DFT results

compound; space group; experiment; theory; remark; result
RbO(001) covered by PbS(110); -; -; r2SCAN+rVV10; -; "work of separation 0.453 J/m²; shortest distance across 3.42 Å; interface dipole 2.41 eV"
P63/mmc NbSe2(0001) on F-43m ZnSe(100); -; -; r2SCAN+rVV10 with HSE06 band edges; this method failed a lab check: a barrier's change between two metals on one substrate; "electron barrier 2.17 eV; hole barrier 0.170 eV"
Sr3P2O8(0001)/Ba3P2O8(0001) heterojunction; -; -; r2SCAN+rVV10 with HSE06 band edges; -; "valence offset (film less substrate) -0.00121 eV; conduction offset (film less substrate) 0.475 eV"
FeNi3(100) contact on Si(100); -; -; r2SCAN+rVV10 with HSE06 band edges; this method failed a lab check: a barrier's change between two metals on one substrate; "electron barrier 0.687 eV; hole barrier 0.428 eV"
AgGaS2(101) covered by BaSnO3(110), fit 2; -; -; r2SCAN+rVV10; -; "work of separation 1.02 J/m²; shortest distance across 1.86 Å; interface dipole -0.748 eV"
Ba2ZrO4(001)/tetragonal BaTiO3(110) heterojunction, fit 3; -; -; r2SCAN+rVV10 with HSE06 band edges; -; "valence offset (film less substrate) 1.36 eV; conduction offset (film less substrate) 2.69 eV"
MgBr2(0001)/Ge(111) heterojunction; -; -; r2SCAN+rVV10 with HSE06 band edges; -; "valence offset (film less substrate) -3.42 eV; conduction offset (film less substrate) 1.37 eV"
ZnTe(111)A/Ag2BaSnSe4(010) heterojunction, fit 2; -; -; r2SCAN+rVV10 with HSE06 band edges; -; "valence offset (film less substrate) -0.701 eV; conduction offset (film less substrate) 0.461 eV"
HoPtAl intermetallic; Pnma, no. 62; -; r²SCAN; -; volume 19.3 Å³ per atom
Mg4HgAl2Te4Se4; I-4m2; -; HSE; -; calculated band gap 2.01 eV
Fm-3m BaF2(111) on Cm AlGa3N4(010) [wurtzite (11-20)]; -; -; r2SCAN+rVV10; -; "work of separation 1.19 J/m²; shortest distance across 1.78 Å; interface dipole -1.77 eV"
Fm-3m Ag(111) on F-43m BAs(111)B, fit 2; -; -; r2SCAN+rVV10 with HSE06 band edges; this method failed a lab check: a barrier's change between two metals on one substrate; "electron barrier 1.51 eV; hole barrier 0.246 eV"
Fm-3m Al(100) on R-3c FeBO3(10-14); -; -; r2SCAN+rVV10; -; "shortest distance across 1.80 Å; interface dipole -1.48 eV"
Cu3TaS4(110) covered by KF(100), fit 2; -; -; r2SCAN+rVV10; -; "work of separation 0.469 J/m²; shortest distance across 1.93 Å; interface dipole -2.03 eV"
CuGaS2(110)/GaP(110) heterojunction; -; -; r2SCAN+rVV10 with HSE06 band edges; -; "valence offset (film less substrate) -0.181 eV; conduction offset (film less substrate) -0.210 eV"
corundum-type Ti2O3; R-3c; volume = 10.53 Å³/atom (diffraction); r²SCAN; -; volume 10.3 Å³ per atom